DFT results

crystal & symmetry & system & theory & remark & result & experimental value \\
\hline
AgCu2Al3O6 & C2/m, monoclinic & (1 0 0) slab, 6.5 Å slab & GGA-PBEsol & - & electron affinity (EA) 5.30 eV & - \\
HfGeO4 & I-4m2, tetragonal & (1 0 0) slab, 5.7 Å slab & GGA-PBEsol & - & mean distance to the closest neighbouring atom 1.857 Å; height difference between the highest and lowest nuclei in the film 4.641 Å; shortest interatomic contact 1.742 Å & - \\
B4 MgO & - & (11-20) slab, 9.9 Å slab & HSE06 & - & electron affinity (EA) 2.08 eV & MgO (Fm-3m): electron affinity 0.85 eV \\
SiGeCO2 & C222_1, orthorhombic & - & optB88-vdW & doubtful & direction-averaged hole mass mh (harmonic mean) 1.118 m0 & - \\
Pb4CdTe5 & I4/m, tetragonal & (1 1 0) slab, 7.1 Å slab & GGA-PBEsol & - & electron affinity (EA) 3.45 eV & - \\
rock salt SnTe & Fm-3m, cubic & - & revPBE & doubtful: the gap is so narrow that the bands may be crossed or inverted & calculated band gap Eg 0.03 eV & band gap 0.2 eV \\
Sb6SSe4Te4 & Cm, monoclinic & neutral V_Se defect (3-fold site), 30-atom supercell & r²SCAN+D3(BJ) & - & average outward displacement of the defect's nearest neighbors -0.191 Å; largest displacement magnitude among host-lattice atoms 0.603 Å & - \\
3R-MoS2 & R3m & sheet, 4 layers & LDA & doubtful & electron affinity (EA) 4.55 eV & MoS2 (P63/mmc): electron affinity 4 eV \\
Sn3Ge2Si & P3m1, trigonal & - & GGA-PBE & - & DOS within ~0.4 eV of EF 0.127 states/eV per atom & - \\
IrSe2 & C2/m, monoclinic & - & r²SCAN & - & mass density 9.908 g/cc; mean distance to the closest neighbouring atom 2.467 Å; lattice parameter a 18.64 Å; unit-cell parameter b 3.758 Å; unit cell dimension c 5.027 Å; conventional-cell β 90.02 ° & - \\
Co3NiSi8 & Pmmm & neutral Co vacancy (site 1 of 2), 24-atom cell & r²SCAN & - & DOS within ~0.4 eV of EF 0.233 states/eV per atom & - \\
HfMoAs4 & Cm, monoclinic & Sb_As defect (next to 3 As, 2 Hf and 3 Mo), 1 in every 24 substituted & GGA-PBEsol & - & lattice parameter a 9.369 Å; unit-cell parameter b 3.366 Å; unit cell dimension c 7.859 Å; average of the 8 shortest interatomic distances from the doping site 2.895 Å; per-atom volume change ΔV/V0 0.971 % & - \\
KNa2AsO4 & I-42m, tetragonal & Sn_As defect, 1 in every 4 substituted & PBEsol0 & - & calculated max. energy gap near EF 4.238 eV; calculated highest occupied to lowest unoccupied eigenvalue gap 0.000 eV; cell spin magnetic moment 1 Bohr magnetons; maximum local spin moment 0.231 Bohr magnetons & - \\
MoVS4 & P-6m2, hexagonal & Cl_S defect (next to 3 Mo), 1 in every 16 substituted & PBE+D3(BJ) & - & energy of substitution 0.61 eV & - \\
Ge2N2O & Cm, monoclinic & neutral V_N defect, 30-atom cell, μi = μi(pure element) & PW91 & doubtful: it includes the strain energy of another functional's geometry & defect formation energy 2.53 eV & - \\
B2 RhAl & - & Fe_Rh defect, 1 in every 16 substituted & LDA & doubtful: it includes the strain energy of another functional's geometry & energy of substitution 1.02 eV & - \\